DFT results

AgF6LiPb in P312, No. 149 by DFT-PBEsol -> elastic constant C33 43.53 GPa, elastic constant C44 5.20 GPa, νH 0.427, vL (polycrystal) 2.659 km/s, shear sound speed (polycrystalline) 0.949 km/s, Debye temperature ΘD from the average sound velocity 132.3 K
As4BiO16Sc3 in P2, No. 3 by DFT-r2SCAN -> hole effective mass (harmonic mean over directions) 1.367 m₀, ω_max(Γ) of the simulation cell 854.5 cm^-1, BiAsO4–ScAsO4 mixing energy (Pbcn endmembers as reference) 16.70 meV atom⁻¹
BeSe in P4/nmm by GFN1-xTB (tight binding) (remark: doubtful: it relaxed to a cell whose proportions differ from the given one's by over 8%) -> softest optical mode frequency at q = 0 (negative if unstable) 103.2 cm^-1
Zr3MnO in Pm-3m, -2% uniaxial strain along [110] by DFT-r2SCAN -> theoretical density 6.546 g cm⁻³, average nearest-neighbor distance ⟨dNN⟩ 2.390 Å, smallest first-neighbour distance of oxygen 2.209 Å, first-shell O bond distance (max.) 2.240 Å, mean ε_trans 0.665 %
Zr2TiIr2In3 in Amm2 by optB86b-vdW (remark: doubtful) -> density of states within about 0.2 eV of the Fermi energy 0.374 states/eV per atom
TiSi2-type Ge2Ti, -1% isotropic strain within the (100) plane by PET-OMat-S (machine-learned potential) -> softest optical mode frequency at q = 0 (negative if unstable) 93.49 cm^-1
Ti3CN2 in P-3m1 by DFT-r2SCAN -> atomic volume 9.7 Å³/atom
ordered Mg0.4Zn0.6S0.8Te0.2 in R3m, No. 160, -0.75% isotropic strain within the (0001) plane by SevenNet-0 (machine-learned potential) -> atomic volume 22.9 Å³/atom
C4HfSiTi2 in P3m1, No. 156, -0.8% isotropic strain within the (0001) plane by DFT-PBEsol -> E_strained − E_unstrained 1.229 meV atom⁻¹, mean in-plane stress σ∥ (positive = tensile) -1.947 GPa
AlGa2P3 in Cmc21, No. 36 by PET-OMAD-S+D3(BJ) (machine-learned potential) -> atomic volume 19.7 Å³/atom
GaPtZr in P63/mmc, No. 194 by DFT-HSE06 -> atomic volume 17.1 Å³/atom
B19 AuTi, -3% isotropic strain within the (100) plane by DFT-HSE06 (remark: without LO-TO splitting) -> highest-frequency Γ mode without LO–TO splitting 252 cm^-1
GaPd2Sr in R-3m, No. 166 by DFT-HSE06 -> softest optical mode frequency at q = 0 (negative if unstable) 74.58 cm^-1
Ge3S2Se4Sn3 in P-3m1, No. 164 by DFT-PBEsol (remark: without LO-TO splitting) -> highest-frequency Γ mode without LO–TO splitting 235 cm^-1
ordered MgS0.2Se0.2Te0.6 in R3m, No. 160 by PBEsol+D3(BJ) -> atomic volume 28.5 Å³/atom
CaKP in P4/nmm, No. 129 by DFT-HSE06 -> computed energy band gap 2.41 eV
Sc2Ni2Si in Immm by vdW-DF2 -> formation energy -0.63 eV atom⁻¹
NiAs-type MgO in P63/mmc, No. 194 by PET-OMAD-S (machine-learned potential) -> atomic volume 9.6 Å³/atom; vs measured: MgO (Fm-3m): volume = 9.44 Å³/atom (diffraction)
LaNbSi3 in P63/mmc, No. 194 by DFT-PBEsol -> electrical resistivity at 300 K 53.1 μΩ·cm
AsAuKRb in P21/m, No. 11, -1.5% isotropic strain within the (010) plane by DFT-HSE06 -> computed energy band gap 1.59 eV
AsBaIrO6 in P312, No. 149 by DFT-PBEsol (remark: without LO-TO splitting) -> highest-frequency Γ mode without LO–TO splitting 705 cm^-1
ordered Ge0.625Si0.375 in P-43m, No. 215 by optB86b-vdW -> atomic volume 22.4 Å³/atom
CoNb2Ru in P4/mmm, No. 123 by PET-OMat-S (machine-learned potential) -> atomic volume 15.3 Å³/atom
Cd4Hg2SSe4Te in Cm, No. 8 by HSE03 -> computed energy band gap 0.48 eV
Zr2N2O in I4/mmm by DFT-PBEsol (remark: doubtful) -> c-axis lattice thermal conductivity at 300 K 13.89 W m⁻¹ K⁻¹
Ba2O6TaTl in Fm-3m, No. 225 by DFT-HSE06 -> formation energy -2.52 eV atom⁻¹
PtTa3 in Pm-3n, No. 223 by DFT-r2SCAN (remark: doubtful: the average over energy may be far from the value at the Fermi level itself, and can even change the other way) -> density of states within about 0.4 eV of the Fermi energy 0.949 states/eV per atom
K2RbSc3Te6 in Cm by M06 -> computed energy band gap 2.32 eV
Ca2LiNTe in P4/mmm, No. 123 by PET-MAD-S 1.6+D3(BJ) (machine-learned potential) -> formation energy -1.35 eV atom⁻¹
As2BaMg in P-6m2, No. 187 by PET-OMAD-S (machine-learned potential) -> atomic volume 27.3 Å³/atom
Ba3SrGe2Se8 in Pm by DFT (LDA) (remark: doubtful: it includes the strain energy of another functional's geometry) -> formation energy -1.34 eV atom⁻¹
B4FeMnRe2 in Pm, No. 6 by DFT-PBEsol -> atomic volume 8.9 Å³/atom